Calculated properties

alumotantite (aluminum tantalate), (001)-plane biaxial strain: +0.5%; LDA; calculated Eg: 3.12 eV
Co9S8 (space group Fm-3m); WC; calculated Eg: 0.00 eV [experiment: band gap = 0 eV (metallic, no gap)]
SrPbNd4O8 (space group Amm2); PBE (remark: doubtful: the run may have ended in a false, metastable or unconverged electronic or spin state); calculated Eg: 0.49 eV
β-gallium selenide (space group P63/mmc), (0001)-plane biaxial strain: +0.8%; vdW-DF-cx; calculated Eg: 0.61 eV [experiment: unstrained GaSe (P63/mmc): band gap = 2.0 eV]
InGaAl2N4 (space group P3m1), (0001) biaxial strain, ε∥ = +2%, ε⊥ = 0; HSEsol; calculated Eg: 2.22 eV
sodium tetraselenophosphate (space group I-43m), using the Na3SbSe4 cell parameters; PBE; calculated Eg: 1.31 eV
BN, sheet, -1.5% biaxial strain in its plane; PBEsol (remark: doubtful); calculated Eg: 4.74 eV
Na3LiZn2S4 (space group Imm2), uniaxially strained by +2.4% along [100]; PBEsol; calculated Eg: 1.52 eV
Al2O3 (space group R3m); HSE06@PBE; calculated Eg: 5.92 eV [experiment: Al2O3 (phase not stated): band gap = 8.7 eV]
ordered AlP0.5As0.5 (space group P3m1), (0001) biaxial strain, ε∥ = +3%, ε⊥ = 0; GW (G0W0 from PBE); calculated Eg: 2.13 eV
Li2GeO3 (space group Cmc21); HSE06@PBE; calculated Eg: 5.56 eV [experiment: optical gap = 6.0 eV]
CsCu2I3 (space group Cmcm), (010)-plane biaxial strain: +2.25%; PBEsol; calculated Eg: 2.09 eV
PbMn3V4O12 (space group Im-3); PW91; calculated Eg: 0.00 eV
BST50 (space group P4/mmm); PBE0; calculated Eg: 3.90 eV [experiment: Ba0.5Sr0.5TiO3 (alloy, Pm-3m): optical gap = 3.96 eV (film)]
SrAl2SnO6 (space group R32); SCAN; calculated Eg: 1.03 eV
ordered Pt2Ge0.5Si0.5 (space group C2/m), pressurized to 6 GPa; WC; calculated Eg: 0.00 eV